HSE06@PBE predicts that a neutral Se vacancy defect (Vac_Se) (site 2 of 3) in ordered GaTe0.25Se0.75 [P3m1] (32-atom supercell) has a calculated E_gap (HOMO-LUMO) of 0.554 eV.
PBEsol gives Zr-site Hf (Hf_Zr) in zirconium titanium nitride (ZrTi2N3) [I4/mmm] (1 out of 5) a lattice parameter along the a axis of 3.076 Å, a c of 13.00 Å, a mean dopant-site bond length (CN = 6) of 2.164 Å and a per-atom volume change ΔV/V_0 of -0.318 %.
PBE+D3(BJ) predicts that an atomically thin sheet of In5GaSe4S2 [Cm] (thickness 1 layer) has a calculated smallest direct gap of 1.795 eV.
PBEsol gives a (010)-oriented surface of ruthenium iridium germanide (RuIrGe2) [Pmn21] (11.8 Å thick film) an average distance from each atom to its closest neighbor of 2.477 Å, a geometric slab thickness excluding atomic radii of 10.84 Å and a minimum distance between any two atoms of 2.447 Å.
LDA predicts that an atomically thin sheet of hafnium vanadium selenide (HfVSe4) [P2/m] (thickness 1 layer) has a D(E) averaged from about 0.2 eV below to about 0.2 eV above E_F of 0.565 states/eV per atom, a spin polarization around the Fermi energy of 56.34 % and a largest single-site spin moment (m_max) of 0.933 μ_B.
PBE predicts that SrAu5 intermetallic [P6/mmm] has a calculated VBM–CBM gap of 0.00 eV.
MACE-MPA-0 (machine-learned potential) predicts that HfTe2 (hafnium ditelluride) [P-3m1] (remark: doubtful: it includes the strain energy of another functional's geometry) has a formation energy per atom of -0.83 eV per atom.
PBE gives N-site F (F_N) in Ti4C3N [Pm-3m] (1 out of 4) a D(E) averaged from about 0.4 eV below to about 0.4 eV above E_F of 0.272 states/eV per atom.
PBEsol gives MgZnSiS4 [Imma] a cell volume per atom of 18.5 A^3/atom.
PBE predicts that a neutral Pb antisite on the Pd site (Pb_Pd) (5-fold site) in lead palladium arsenide (PbPd2As2) [P4/nmm] (30-atom supercell) has a D(E) averaged from about 0.4 eV below to about 0.4 eV above E_F of 0.419 states/eV per atom.
LDA gives Na4MgTe2Cl2 [I4/mmm] a total (electronic + ionic) dielectric constant of 13.8.
HSE06@PBE gives a sheet of SnPtS4 [P2/m] (1 layer) an ionization potential of 6.69 eV.
rSCAN gives a (100)-oriented slab of CoP (cobalt monophosphide) (~8 Å thick, outermost P replaced by B) a D(E) averaged from about 0.2 eV below to about 0.2 eV above E_F of 0.561 states/eV per atom.
PET-OMat-S (machine-learned potential) predicts that the (10-10) surface of ZrNiAl [P-62m] (11.8 Å film) has a surface energy γ of 1.96 J/m2.
PBEsol predicts that MnSbS2Br (010) [C2/m] (3.8 Å thick film) has a calculated VBM–CBM gap of 1.06 eV.
PBEsol predicts that a (110)-oriented surface of PtAgCu2 intermetallic [Pmm2] (6.6 Å thick film) has a surface energy γ of 1.41 J/m2.
HSE06 predicts that a (110)-oriented slab of Cs2WCl6 (cesium hexachlorotungstate(IV)) (~7 Å thick, outermost Cl replaced by Br) has an ionization potential of 4.82 eV.
PBE gives a neutral Hf vacancy defect (Vac_Hf) in calcium hafnium arsenide (CaHfAs2) [R-3m] (in-plane biaxial strain of -0.5%, (0001) orientation (pseudocubic {111}), 28-atom simulation cell, elemental phases as reference) a defect formation energy of 5.43 eV.
r²SCAN+rVV10 gives a neutral Si-on-Ni antisite in RuNiSi2 [P21] (32-atom cell, from the pure elements) (remark: doubtful: it includes the strain energy of another functional's geometry) a defect formation energy of 3.04 eV.
r2SCAN gives ordered Ga0.4Al0.6P (010) [Cm] (3.9 Å thick film) an electron affinity of 3.67 eV.
r2SCAN gives Ta2NbGe6 [C222] a formation energy per atom of -0.24 eV per atom.
PBE+D3(BJ) gives S-site Cl (Cl_S) (site 4 of 4) in HfZrS2TeSe [Pm] (1 out of 8) a lattice parameter along the a axis of 6.406 Å, a b lattice parameter of 3.698 Å, a c of 12.53 Å, a mean dopant-site bond length (CN = 3) of 2.677 Å and a per-atom volume change ΔV/V_0 of -0.017 %.
r2SCAN predicts that IrCoNiAl3 intermetallic [P4mm] (remark: doubtful: it includes the strain energy of another functional's geometry) has a formation energy per atom of -0.78 eV per atom.
PBE+D3(BJ) gives the (100) surface of LiGaS2 [Pna21] (16.4 Å film) an ionization potential of 6.09 eV.
r2SCAN predicts that a (100)-oriented surface of BaAl4 intermetallic [I4/mmm] (6.9 Å thick film) (remark: doubtful) has a D(E) averaged from about 0.2 eV below to about 0.2 eV above E_F of 0.607 states/eV per atom.
PBEsol+D3 predicts that the (100) surface of In4GaAs5 [Imm2] (8.6 Å film) has a calculated smallest direct gap of 0.897 eV. In experiments on Ga0.2In0.8As (alloy, F-43m), the band gap is 0.51 eV (film, 300 K, direct; epitaxial single crystal on (100) GaAs, n = 1e17-1e18 cm-3, electroreflectance).
PBEsol gives a neutral Fe interstitial in FeGa2Te4 [P-42m] (28-atom cell, from the pure elements) (remark: not the ground state) a defect formation energy of 0.89 eV.
PBE predicts that CoP2 (cobalt diphosphide) [P21/c] has a calculated VBM–CBM gap of 0.48 eV. In the lab, it shows a band gap of 0.34 eV (powder, temperature dependence of resistivity).
r²SCAN+rVV10 gives a (100)-oriented surface of strontium yttrium cobalt oxide (SrYCoO4) [I4mm] (7.4 Å thick film) a calculated smallest direct gap of 0.553 eV.
SevenNet-l3i5 (machine-learned potential) gives Rb2Cd8As3P3 [P2/m] a formation energy per atom of -0.22 eV per atom.
LDA predicts that an atomically thin sheet of BN (boron nitride) has an electron affinity of 1.53 eV.
MACE-MPA-0 (machine-learned potential) predicts that a neutral Hf vacancy defect (Vac_Hf) in Hf2Zr2C3N [R-3m] (32-atom supercell, elemental reference states) has a defect formation energy of 6.22 eV.